Calculated properties

Calculations on NiCuAl$_2$ [Fm$\bar{3}$m] with DFT-r2SCAN yield a volume of 12.3 Å³ per atom.

Calculations on Sn6AsTe3S2 [C2/m] with DFT-PBEsol yield a volume of 27.0 Å³ per atom.

Calculations on Al$_5$As$_2$Sb$_3$ [R3m] with DFT-HSE06 yield a volume of 26.7 Å³ per atom.

With SevenNet-l3i5 (machine-learned potential), we obtain for Pb2HgO2Cl2 [C2/m] a volume of 23.9 Å³ per atom.

Calculations on InAl$_2$GaP$_3$Sb [Pm] with DFT-PBEsol yield a volume of 23.6 Å³ per atom.

Calculations on MoVPtWSe$_8$ [P2] with rev-vdW-DF2 yield a volume of 21.1 Å³ per atom.

With PET-OMat-S (machine-learned potential), we obtain for FeSeS [P2/m] a volume of 15.2 Å³ per atom.

With SG4, we obtain for MgHg$_3$SeTe$_3$ [Cm] a volume of 32.5 Å³ per atom.

Calculations on Y$_2$GeAs [Cmcm] with DFT-PBEsol yield a volume of 23.0 Å³ per atom.

With DFT-PBEsol, we obtain for RbSrCl2Br [P4/mbm] a volume of 34.4 Å³ per atom.

With DFT (LDA), we obtain for Sc$_2$Cu$_3$ [I4/mmm] a volume of 14.9 Å³ per atom.

With MEAM (force field), we obtain for Co$_4$Cu [I4/m] a volume of 11.3 Å³ per atom.

Calculations on V$_2$Fe$_3$S$_4$ [Cm] with DFT-PBEsol yield a volume of 12.9 Å³ per atom.

Calculations on YInSe$_2$ [R3m] with HISS yield a volume of 28.8 Å³ per atom.

With MACE-MPA-0 (machine-learned potential), we obtain for BaLaNi$_2$As$_2$ [P$\bar{3}$m1] a volume of 22.4 Å³ per atom.

Calculations on HgSiO$_3$ [R$\bar{3}$c] with DFT-PBEsol yield a volume of 9.6 Å³ per atom.

With DFT (LDA), we obtain for SrCaYAgSe$_4$ [P2/m] a volume of 24.5 Å³ per atom.

Calculations on Cr2Pd2AgAu3 [Fmmm] with SevenNet-l3i5 (machine-learned potential) yield a volume of 16.8 Å³ per atom.

With DFT (LDA), we obtain for Ir$_2$ZnAl [P4/mmm] a volume of 13.0 Å³ per atom.

With DFT-r2SCAN, we obtain for CsBeF$_3$ [P2$_1$2$_1$2$_1$] a volume of 18.3 Å³ per atom. Experimentally, CsBeF3 (Pnma) has a volume of 18.54 Å³/atom (diffraction).

Calculations on Au$_8$In$_2$Ge [Immm] with PET-MAD-S 1.6 (machine-learned potential) yield a volume of 19.1 Å³ per atom.

Calculations on Rb$_{10}$CuAuO$_4$Te$_2$ [I4/mmm] with PBEsol+D3(BJ) yield a volume of 31.0 Å³ per atom.

With PET-OMat-S (machine-learned potential), we obtain for Sn8Ge4PbSi3 [Pm] a volume of 30.4 Å³ per atom.

Calculations on MgFeRhPt [F-43m] with PET-OMat-S (machine-learned potential) yield a volume of 14.5 Å³ per atom.